DFT results

Calculations on TlInSe2O6F2 [#6] with r2SCAN meta-GGA yield a ⟨ε_∞⟩ of 3.418 and an orientationally averaged refractive index in the long-wavelength limit of 1.849.
With vdW-DF2, we obtain for InAl3N3As [#160] (+1.5% biaxial strain in the (0001) plane, other dimensions held) a calculated band gap of 0.0 eV.
With r2SCAN+SOC, we obtain for Ti2HfZn3 [#123] an E_form of -0.2 eV/atom.
Calculations on MgSc2Hf [#123] with vdW-DF3-opt2 yield a density of electronic states g(E) within roughly 0.2 eV on either side of the Fermi level of 1.120 states/eV per atom and an average band velocity magnitude at E_F of 2.071 10⁵ m/s.
With r2SCAN meta-GGA, we obtain for ZnHgWO4 [#9] an E_form of -1.7 eV/atom.
With HSE06 hybrid DFT, we obtain for TiGeSi [#43] a mean atomic volume of 15 A^3/atom.
With MACE-MPA-0+D3(BJ) (machine-learned potential), we obtain for P2Se3 [P-3m1] a mean atomic volume of 21 A^3/atom.
Calculations on Y4GaN5 [#71] with DFT-LDA yield a calculated min. direct gap of 0.823 eV.
Calculations on beta-Ga2O3 [#12] (+1% biaxial strain in the (001) plane) with r2SCAN meta-GGA yield a mean atomic volume of 11 A^3/atom. Measurements on unstrained Ga2O3 (C2/m) find a volume of 10.44 Å³/atom (273 K, diffraction).
Calculations on Ge2Y2S5 [#164] with DFT-LDA yield a softest optical mode frequency at q = 0 (negative if unstable) of -53.88 cm^-1.
Calculations on Al2Se5 [#12] (-3% uniaxial strain along [010], other dimensions held) with r2SCAN+D3(BJ) yield a mean nearest-neighbor separation of 2.402 Å, a minimum first-shell distance around Se of 2.333 Å and a first-shell Se bond distance (max.) of 2.651 Å.
With r2SCAN meta-GGA, we obtain for Al4BAs3Sb2 [#160] a length of lattice vector a of 4.051 Å, a cell parameter along the c axis of 50.03 Å, a density of 4.113 g/cm^3, a mean nearest-neighbor separation of 2.413 Å, a minimum first-shell distance around As of 2.076 Å and a first-shell As bond distance (max.) of 2.472 Å.
With rev-vdW-DF2, we obtain for chalcopyrite AuInTe2 an E_form of -0.2 eV/atom.
Calculations on ZrNiGe [#186] with DFT (PBEsol) yield a bulk modulus of 157 GPa.
With AM05, we obtain for Fe7Co [#166] a density of electronic states g(E) within roughly 0.2 eV on either side of the Fermi level of 0.769 states/eV per atom, a spin polarization near E_F of 20.05 % and a max. atomic spin moment m_s of 2.542 μ_B.
Calculations on GeSnS3Te [#156] (-1% biaxial strain in the (0001) plane) with rVV10 yield a softest optical mode frequency at q = 0 (negative if unstable) of 21.61 cm^-1.